Calculated properties

MgTiIrRh [F-43m], neutral Ti-on-Ir antisite, 32-atom cell, from the pure elements by HSE06 (remark: doubtful: it includes the strain energy of another functional's geometry) => formation energy E_f 3.46 eV
BaSr2Fe2O6 [I4/mmm] by r2SCAN (remark: not the ground state) => mean density of states in a window of roughly ±0.4 eV centred on EF 0.139 states/eV per atom, spin polarization near EF -40.11 %, largest atomic spin magnetic moment 3.714 μB
NbIr3 [P63/mmc] by PET-OMat-S (machine-learned potential) => V/N 15.2 Å3/atom; vs measured: NbIr3 (Pm-3m): volume = 14.72 Å³/atom (diffraction)
SrAu2AgAl2, (11-20)-oriented slab, about 9 Å thick, with Cd for the outermost Ag by PBEsol (remark: doubtful) => electron work function 3.93 eV
Ca2Y4Au4ZnAgIn6 [Imm2] by r2SCAN => mass density 8.412 g/cm³, nearest-neighbor distance averaged over all atoms 2.924 angstrom, unit cell dimension a 7.702 angstrom, unit-cell edge length b 13.62 angstrom, unit cell dimension c 7.850 angstrom, average distance from Ag to its 9 nearest neighbors 2.944 angstrom
Ca4GeS5(100) slab [I4], 8.9 Å film by PBEsol => specific surface energy 0.59 J/m2
1T-TaS2, Na on the Ta site, 11.1% Na by TM => mean density of states in a window of roughly ±0.4 eV centred on EF 0.360 states/eV per atom
BaPd2Ga [R-3m] by PBEsol => mean density of states in a window of roughly ±0.2 eV centred on EF 0.471 states/eV per atom, ⟨vF⟩ 5.099 10⁵ m/s, Voigt–Reuss–Hill shear modulus 22.41 GPa, Hill-averaged Young's modulus 59.74 GPa, elastic tensor component C11 113.1 GPa, elastic tensor component C12 52.58 GPa
Mg5ZnGeO8 [Immm] by r2SCAN => V/N 9.9 Å3/atom
In5Ga2P3Sb4 [Cm], Si on the In site (site 3 of 5), 1 in 15 by HSE06 (remark: doubtful) => substitution energy E_sub 0.80 eV
Zr6CuTe2 [P-62m] by optB88-vdW (remark: doubtful: it includes the strain energy of another functional's geometry) => formation enthalpy -0.46 eV per atom
TiTaNiAu(110) slab [P4mm], 4.5 Å film by r2SCAN+rVV10 => specific surface energy 2.31 J/m2
BaMo6Te6 [P-6], Sb on the Mo site (site 1 of 2), 1 in 12 by TM => total spin moment per cell 0.999 μB, largest atomic spin magnetic moment 0.145 μB
Rb2MnCl5Br [I4mm], neutral Mn vacancy defect, 36-atom cell, from the pure elements by vdW-DF2 (remark: doubtful: it includes the strain energy of another functional's geometry) => formation energy E_f 5.92 eV
Hf2CS [R3m], N on the S site, 25% N by PBEsol => mean density of states in a window of roughly ±0.4 eV centred on EF 0.214 states/eV per atom
Pb8S4Te3Se, 2D slab by LDA (remark: doubtful: it includes the strain energy of another functional's geometry) => formation enthalpy -0.29 eV per atom
InAl3B4As8 [Cm], neutral Al-on-As antisite (site 1 of 8), 48-atom cell by HSE12 => mean density of states in a window of roughly ±0.4 eV centred on EF 0.058 states/eV per atom
Hf4MoPd(110) slab [P4/mmm], 9.4 Å film by r2SCAN+SOC => electron work function 4.28 eV
RhPtNi2(110) slab [P4mm], 3.8 Å film by PBEsol+SOC => electron work function 5.37 eV
RuIrPd [P3m1] by PBEsol => mean density of states in a window of roughly ±0.4 eV centred on EF 1.051 states/eV per atom
In5AlSb6 [P3m1], Te on the Sb site (site 4 of 6), 1 in 18 by HSE06 => computed maximum bandgap in the neighbourhood of the Fermi energy 0.268 eV, computed E_LUMO − E_HOMO 0.000 eV
ScGeTe3 [P21/m] by rVV10 => lowest optical-branch frequency at the BZ center (negative for an imaginary mode) 25.82 1/cm
Cs4HClBr2 [P2/m], I on the Br site (site 2 of 2), 1 in 8 by r2SCAN+D4 => substitution energy E_sub 0.45 eV
ScAuSi(11-20) slab [P-6m2], 8.4 Å film by HSE06 => computed electronic band gap 0.00 eV
Cs3Y3Zn3BiSe8 [Cmcm], far pair by r2SCAN+D3(BJ)-ATM (remark: doubtful: the cell, or its vacuum, may be too small for this result) => pair interaction energy E_int (negative values indicate attraction) -0.401 eV
Zr2TiN2(010) slab [C2/m], 9.2 Å film by PBEsol => mean density of states in a window of roughly ±0.2 eV centred on EF 0.542 states/eV per atom
hcp Co [P63/mmc], Cr on a lattice site, 1 in 36 by MACE-MPA-0 (machine-learned potential) => substitution energy E_sub 0.38 eV
La2Rh2In3 [C2/m] by PBEsol => mean density of states in a window of roughly ±0.4 eV centred on EF 0.639 states/eV per atom
BaCaSi(100) slab [Pnma], 4.2 Å film by HISS+SOC => electron affinity 1.78 eV
Mg2CdZnSe4(010) slab [Cm], 10.4 Å film by HISS => computed minimum direct band gap 3.462 eV
MgCd2HgSe4 [I-42m], Bi on the Mg site, 1 in 4 by PET-OMAD-S (machine-learned potential) => substitution energy E_sub 2.54 eV
Pb4SnSe5 [C2/m], neutral Se-on-Pb antisite (site 1 of 2), 30-atom cell by r2SCAN => average nearest-neighbor outward relaxation at the defect site 0.086 angstrom, largest host-atom relaxation distance 0.268 angstrom